Calculated properties

[DFT-r2SCAN] yttrium orthotantalate [#4], (001) surface plane, 10.8 Å film: ionization energy = 3.67 eV
[RPBE] NaMgAs (sodium magnesium arsenide) [#129], S substitutional on As, 1 in 8: computed widest gap near the Fermi level = 0.920 eV, computed gap between filled and empty levels = 0.000 eV
[MACE-MPA-0 (machine-learned potential)] ordered Hf0.75Zr0.25O2 [#111], neutral Hf vacancy (site 2 of 2), 24-atom cell, from the pure elements: defect formation energy = 16.23 eV
[DFT-r2SCAN] rh-diindium trioxide, (0001) surface plane, 14.8 Å film: ionization energy = 6.43 eV; vs observed: In2O3 (Ia-3): ionisation energy = 8.15 eV
[DFT (LDA)] CdI2-type iron dibromide, two-dimensional (2D) nanosheet, 1 layer: density of states within about 0.2 eV of the Fermi level = 1.140 states/eV per atom, spin polarisation near the Fermi level = -100 %, largest spin moment on one atom = 3.592 μB
[PET-MAD-S 1.6 (machine-learned potential)] intermetallic TiW4 [#69], (010) surface plane, 6.7 Å film: surface energy = 3.27 J/m2
[DFT (LDA)] rock-salt zinc monoselenide (remark: doubtful): density of states within about 0.4 eV of the Fermi level = 0.277 states/eV per atom
[B3LYP] ordered In0.4Ga0.4Al0.2As [#8]: computed band gap = 1.07 eV
[mBJ] HfVO4 (hafnium vanadium oxide) [#31]: computed widest gap near the Fermi level = 2.332 eV, computed gap between filled and empty levels = 2.332 eV
[DFT-PBE] ordered Zr0.5Ti0.5N [#59], (100) surface plane, 6.2 Å film: mean distance to the nearest neighbour = 2.043 Å, distance between the film's outermost nuclei = 4.764 Å, shortest distance between two atoms = 1.978 Å
[DFT-PBE] Li2ZnSi3 (lithium zinc silicide) [#8], As substitutional on Si (next to 3 Li and 4 Si), 1 in 12: density of states within about 0.4 eV of the Fermi level = 0.208 states/eV per atom
[DFT-r2SCAN] HfTa2ZrSi4 [Pmm2], neutral Hf vacancy, 32-atom cell: density of states within about 0.4 eV of the Fermi level = 0.495 states/eV per atom
[PBE+D3] InGa2Al3P6 (indium gallium aluminum phosphide) [#8], neutral Al vacancy (site 3 of 3), 36-atom cell: net spin moment of the cell = 1 μB, largest spin moment on one atom = 0.323 μB
[HSE06@PBE] 3R-moly disulfide, two-dimensional (2D) nanosheet, 3 layers (remark: doubtful): electron affinity = 3.84 eV; vs observed: MoS2 (P63/mmc): electron affinity = 4 eV
[DFT-PBE] Zr, (0001) film, about 8 Å thick, with Nb for the outermost Zr: work function = 4.25 eV
[GFN1-xTB (tight binding)] SnSi5C6 [#157], P substitutional on C (site 2 of 3), 1 in 18: computed widest gap near the Fermi level = 2.473 eV, computed gap between filled and empty levels = 0.000 eV
[MACE-MPA-0+D3(BJ) (machine-learned potential)] MgBi2O6 [P42/mnm], (100) surface, 9.7 Å film: surface energy = 1.01 J/m2
[DFT (LDA)] CaCdF4 (calcium cadmium fluoride) [#59]: mean electron mass = 0.54 m_e
[DFT-PBE] FeNiSi2 (iron nickel silicide) [#4], (100) surface plane, 4.5 Å film (remark: doubtful): electron affinity = 4.81 eV
[DFT-PBEsol] ScIn3Te4 (scandium indium telluride) [#121], (100) surface plane, 4.1 Å film (remark: doubtful: it includes the strain energy of another functional's geometry): surface energy = 0.20 J/m2
[DFT-PBE] InAlO3 [R32]: energy of formation = -2.18 eV/atom
[DFT-r2SCAN] intermetallic MoRu2Ir2Al4 [#156], neutral Ru antisite on the Ir site (next to 7 Al and 1 Ru), 36-atom cell, from the pure elements: defect formation energy = 1.34 eV
[DFT-r2SCAN] intermetallic Ru2Rh [#12]: volume = 13.6 Å³/atom
[PBE+D3(BJ)] ordered In0.5Ga0.5S0.25Se0.75 [#8], two-dimensional (2D) nanosheet, 2 layers (remark: doubtful): ionization energy = 5.58 eV
[rev-vdW-DF2] ordered Ta0.25Nb0.75SSe [#156], neutral interstitial S, 36-atom cell, from the pure elements (remark: doubtful: it includes the strain energy of another functional's geometry): defect formation energy = 1.51 eV
[DFT-PBE] niobium(IV) sulfide, neutral S antisite on the Nb site in a sheet, 36-atom cell, S-rich: defect formation energy = 1.14 eV
[DFT (LDA)] rhombohedral dibismuth tritelluride, two-dimensional (2D) nanosheet, 2 layers: ionization energy = 5.15 eV; vs observed: Bi2Te3 (R-3m): ionisation energy = 5.3 eV (photoemission threshold)
[DFT-PBEsol] Al2NP [#156], (11-20) surface plane, 6.9 Å film: electron affinity = 3.82 eV
[DFT-PBE] Ta2Se5 (tantalum selenide) [#59], two-dimensional (2D) nanosheet, 2 layers: electron affinity = 5.44 eV
[PBE+D3(BJ)] BiVC2 [P63mc], sheet, 2 layers: mean distance to the nearest neighbour = 2.024 Å, height between the outermost atoms = 10.33 Å, mean spacing of the layers = 6.880 Å
[HSE06@PBE] chalcopyrite magnesium silicon arsenide [#122]: computed smallest direct gap = 1.751 eV; vs observed: band gap = 1.83 eV
[DFT-PBEsol] intermetallic Ag2CuAl [#156], (11-20) surface plane, 7.1 Å film: work function = 4.37 eV